DFT results

Calculations on CuNiLa2Sb4 (P-4m2) with PET-OMat-S (machine-learned potential) (remark: without LO-TO splitting) yield a top zone-centre optical mode of 183 cm⁻¹.

With rev-vdW-DF2, we obtain for Sb2Se2Te (R3m) a calculated minimum direct band gap of 0.305 eV.

With DFT-PBE, we obtain for NiAs-type FeSe (remark: without LO-TO splitting) a top zone-centre optical mode of 179 cm⁻¹.

With DFT-HSE06, we obtain for SnSSe (P3m1) (on the lattice of GeSSe) a calculated minimum direct band gap of 2.019 eV.

With DFT (LDA), we obtain for In2GaP3 (P3m1) a lattice parameter along the a axis of 4.020 angstrom, a length of lattice vector c of 9.885 angstrom, a ρ of 4.707 g cm⁻³ and a nearest-neighbor distance averaged over all atoms of 2.428 angstrom.

Calculations on SnMo3S8 (Pmm2) (-1.2% biaxial strain in the (010) plane) with DFT (LDA) yield a calculated energy band gap of 0.0 eV.

Calculations on Bi4Ti3O12 (C2/m) with DFT-r2SCAN (remark: doubtful: it includes the strain energy of another functional's geometry) yield a formation energy per atom of -2.3 eV atom⁻¹.

Calculations on GaAlN2 (P3m1) with DFT-PBEsol yield a calculated energy band gap of 2.6 eV.

With PBEsol+D3, we obtain for a two-dimensional crystal of GaInTe2 (remark: doubtful) an E_vac − E_VBM of 5.3 eV.

Calculations on Ti2SrBaO6 (Amm2) with DFT-PBEsol (remark: without LO-TO splitting) yield a top zone-centre optical mode of 718 cm⁻¹.

Calculations on a sheet of WMoS4 (+1% biaxial strain in its plane) with DFT-r2SCAN yield a nearest-neighbor distance averaged over all atoms of 2.413 angstrom, a distance between the outermost atomic planes of 3.096 angstrom, a shortest W–neighbor distance in the first coordination shell of 2.407 angstrom and a maximum first-shell bond length around tungsten of 2.418 angstrom.

Calculations on Mn2SrBaO6 (P-6m2) (spins alternating (0001) planes) with PBEsol+U yield a highest spin magnetic moment among all atomic sites of 2.850 μ_B.

With DFT-PBEsol, we obtain for TiZrSe4 (P-4m2) (at 3 GPa) a lattice parameter along the a axis of 4.453 angstrom, a length of lattice vector c of 6.425 angstrom, a ρ of 5.931 g cm⁻³, a nearest-neighbor distance averaged over all atoms of 2.594 angstrom, a shortest Se–neighbor distance in the first coordination shell of 2.561 angstrom and a maximum first-shell bond length around selenium of 3.340 angstrom.

With MACE-MPA-0 (machine-learned potential), we obtain for PbSn3O8 (Cmmm) an average volume per atom of 13 A^3/atom.

Calculations on Al3Nb2Ti3 (P63/mcm) (+1.5% biaxial strain in the (10-10) plane) with DFT-PBEsol yield a calculated energy band gap of 0.0 eV.

Calculations on 2H-SiGe with DFT-PBE yield a calculated minimum direct band gap of 0.385 eV.

Calculations on HfZr3S8 (I-42m) with DFT-PBEsol yield a CBM effective mass of 0.22 mₑ.

Calculations on Al4Cu3NiTi4 (Pm) (+1.5% biaxial strain in the (001) plane) with DFT-PBE yield an average volume per atom of 15 A^3/atom.

Calculations on orthorhombic CaBr2 (-0.5% uniaxial strain along [010]) with DFT-PBEsol yield a strain energy of 0.045 meV atom⁻¹ and a uniaxial stress (tension positive) of -0.076 GPa.

Calculations on Cd3S2Se (P3m1) with GLLB-SC yield a calculated minimum direct band gap of 1.756 eV.

Calculations on BN (P63/mmc) (+1% biaxial strain in the (0001) plane) with HSE06@PBE yield a calculated minimum direct band gap of 4.839 eV. Measurements on BN (hexagonal (h-BN), P63/mmc) find a smallest direct gap of 6.45 eV (film, doped, 300 K, photocurrent excitation spectroscopy).

Calculations on talmessite (MgCa2H4As2O10) with DFT-PBEsol yield a calculated minimum direct band gap of 4.014 eV.

Calculations on AlInSb2 (P-4m2) (-2.25% biaxial strain in the (001) plane) with DFT-HSE06 yield a calculated energy band gap of 1.3 eV.

With DFT-PBEsol, we obtain for fcc Co a calculated energy band gap of 0.0 eV. Experimentally, it has a band gap of 0 eV (A1, metallic, no gap).